Computed values

Formula & Symmetry & System & Method & Volume [Å³/atom] & measured \\
\hline
ordered Ga0.625Al0.375As & Amm2, #38 & - & PET-OMAD-S (machine-learned potential) & 23 & - \\
BaIrAs2 & R-3m & - & HSE06 & 22 & - \\
ordered Cs0.5Rb0.5Br & R-3m, #166 & at 3 GPa & SG4 & 38 & - \\
Sn1 Ti1 & P6_3/mmc, #194 & - & PBEsol & 21 & - \\
Al6 Nb1 Ti4 W1 & C2/m, #12 & - & HSE06 & 16 & - \\
Sc2In2AlN5 & R-3m & - & optB88-vdW & 12 & - \\
Ga2Al3P3As2 & Imm2 & - & PBEsol & 21 & - \\
Mg2Cd3Se5 & I-4m2 & +0.5% biaxial strain in the (001) plane & r²SCAN & 28 & - \\
HfCoCuSi2 & I-4m2 & - & HSE06 & 14 & - \\
Cd3HgS3Te & Cm & - & Stillinger-Weber (force field) & 27 & - \\
Be1 Cd1 S1 Se1 & P3m1, #156 & - & r²SCAN & 21 & - \\
Ga1 Nb1 Ni4 & C2/m, #12 & -1% isotropic strain within the (010) plane & SevenNet-0 (machine-learned potential) & 12 & - \\
O4 Sn1 V1 & Cmmm, #65 & - & mBEEF & 11 & - \\
B20 PtAl & - & +0.8% isotropic strain within the (111) plane & HSE06 & 15 & - \\
TiGaAl2 & I4/mmm & - & PET-OMat-S (machine-learned potential) & 16 & - \\
hexagonal ZrO & P-62m & - & MS2 & 13 & ZrO (Fm-3m): volume = 12.33 Å³/atom (diffraction) \\